Calculated properties

Task: estimate the BEEF-vdW result for AlB4N5 [I-4, No. 82].
Answer: shear sound speed (polycrystalline) 8.813 km s⁻¹ and Debye temperature derived from elastic moduli 1525 K

Task: estimate the GGA-PBEsol result for PbZn3TeSSe2 [Cm, No. 8].
Answer: direction-averaged optical dielectric constant 9.433 and polarization-averaged long-wavelength refractive index 3.071

Task: estimate the PET-MAD-S 1.6 (machine-learned potential) result for InAl5AsSb5 [P3m1, No. 156] ((11-20) plane strained biaxially by -1.5%).
Answer: E(ε) − E(0) 4.210 meV/atom and mean in-plane stress (negative in compression) -1.555 GPa

Q: What does HSEsol give for Cu2ZnSiO4 [C2/m, No. 12]?
A: The computed direct band gap is 3.093 eV.

Task: estimate the rMS-RPBEl result for MgCN2 [R-3m].
Answer: volume per atom 11.3 Å³/atom

Task: estimate the r2SCANh result for La2Zn2AsSbO2 [P4mm, No. 99] ((001) plane strained biaxially by +0.8%).
Answer: computed direct band gap 1.004 eV

Task: estimate the PET-MAD-S 1.6 (machine-learned potential) result for Fr4CuBr3 [Cmmm, No. 65].
Answer: formation energy from the elements -1.33 eV per atom

Task: estimate the GGA-PBEsol result for HgZnS2 [P3m1, No. 156] (remark: without LO-TO splitting).
Answer: highest phonon wavenumber at q = 0 (without LO–TO splitting) 326 cm^-1

Q: What does r²SCAN give for MoNi3 [Pm-3n, No. 223]?
A: The volume per atom is 11.7 Å³/atom.
Measurements on MoNi3 (Pmmn) find a volume of 11.90 Å³/atom (diffraction).

Q: What does DFT-LDA give for B2 ScPt?
A: The volume per atom is 16.8 Å³/atom.
In the lab, it shows a volume of 17.45 Å³/atom (diffraction).

Task: estimate the MACE-MPA-0 (machine-learned potential) result for RuNiCuAl3 [P4mm, No. 99].
Answer: formation energy from the elements -0.55 eV per atom

Task: estimate the HSE result for LiPdP [F-43m, No. 216].
Answer: wavenumber of the lowest-lying optical phonon at the Brillouin zone centre (negative if imaginary) 218.0 cm^-1

Task: estimate the M06-SX result for BeAg2Br4 [I-42m, No. 121].
Answer: computed Eg 3.89 eV

Q: What does GGA-PBEsol give for VIr2Zn [P4/mmm] (+2% biaxial strain in the (001) plane) (remark: doubtful)?
A: The E(ε) − E(0) is 8.564 meV/atom.

Task: estimate the WC result for Ca2MgF6 [I4/mmm, No. 139] (remark: without LO-TO splitting).
Answer: highest phonon wavenumber at q = 0 (without LO–TO splitting) 652 cm^-1

Task: estimate the PET-OMat-S (machine-learned potential) result for CuAgB2S2Se2 [C2, No. 5] (biaxially strained by +1.6% in the (010) plane, cell otherwise fixed).
Answer: E(ε) − E(0) 4.899 meV/atom and mean in-plane stress (negative in compression) 2.839 GPa

Task: estimate the AM05 result for AcAg2BSe4 [I222, No. 23] (remark: doubtful: it includes the strain energy of another functional's geometry).
Answer: formation energy from the elements -0.70 eV per atom

Task: estimate the r²SCAN result for CdScAsS [R3m, No. 160].
Answer: computed Eg 1.80 eV

Q: What does vdW-DF2 give for K2HgSiSe4 [I-42m, No. 121] (uniaxially strained by +1.2% along [001])?
A: The E(ε) − E(0) is 0.742 meV/atom and the axial stress under uniaxial loading (tensile positive) is 0.673 GPa.

Task: estimate the PBEsol+U result for ZnCdO2 [P4/mmm, No. 123] (uniaxially strained by +3.6% along [001]).
Answer: density of states within about 0.2 eV of the Fermi energy 0.065 states/eV per atom, E(ε) − E(0) 5.988 meV/atom and axial stress under uniaxial loading (tensile positive) 4.632 GPa

Q: What does r²SCAN give for calcium monoselenide [R3m, No. 160] (lattice parameters set to SrSe values)?
A: The computed Eg is 2.82 eV.
In experiments on unstrained CaSe (NaCl type, Fm-3m), the band gap is 3.85 eV (single crystal, 2 K, indirect, X conduction band to Gamma valence band).

Q: What does HSE give for MgZnIn4O8 [F-43m, No. 216]?
A: The computed Eg is 3.23 eV.

Q: What does PET-OMat-S (machine-learned potential) give for In2Al3As3Bi2 [R3m, No. 160] (remark: without LO-TO splitting)?
A: The highest phonon wavenumber at q = 0 (without LO–TO splitting) is 324 cm^-1.

Task: estimate the HSE result for Hg4STe3 [Amm2].
Answer: computed Eg 0.00 eV

Q: What does GGA-PBEsol give for RhIr4Al5 [P4/mmm, No. 123]?
A: The wavenumber of the lowest-lying optical phonon at the Brillouin zone centre (negative if imaginary) is 64.37 cm^-1, the phonon-limited basal-plane resistivity at 300 K is 4.256 μΩ-cm, the c-axis resistivity due to electron-phonon scattering at 300 K is 4.375 μΩ-cm, the dimensionless electron–phonon coupling λel-ph is 0.108 and the electron mean free path (EMFP) at 300 K is 88.93 nm.

Q: What does HSE give for GeHfO4 [C2221, No. 20]?
A: The average electron effective mass is 0.66 mₑ.

Q: What does mBEEF give for HfSi3C4 [P-4m2, No. 115]?
A: The volume per atom is 11.5 Å³/atom.

Q: What does PET-MAD-S 1.6 (machine-learned potential) give for BaSrZnF6 [Imm2] (remark: without LO-TO splitting)?
A: The highest phonon wavenumber at q = 0 (without LO–TO splitting) is 388 cm^-1.

Task: estimate the r2SCAN+rVV10 result for NiNbTe [P3m1, No. 156].
Answer: wavenumber of the lowest-lying optical phonon at the Brillouin zone centre (negative if imaginary) 146.8 cm^-1

Q: What does HSE give for α-Zn2V2O7 [C2/c]?
A: The volume per atom is 13.5 Å³/atom.
Measurements on Zn2V2O7 (C2/m) find a volume of 12.71 Å³/atom (diffraction).

Q: What does r²SCAN give for Mg2PbSnS4 [P2/m, No. 10]?
A: The computed direct band gap is 1.337 eV.

Task: estimate the r²SCAN result for GaPSSe3 [P1, No. 1].
Answer: wavenumber of the lowest-lying optical phonon at the Brillouin zone centre (negative if imaginary) 61.26 cm^-1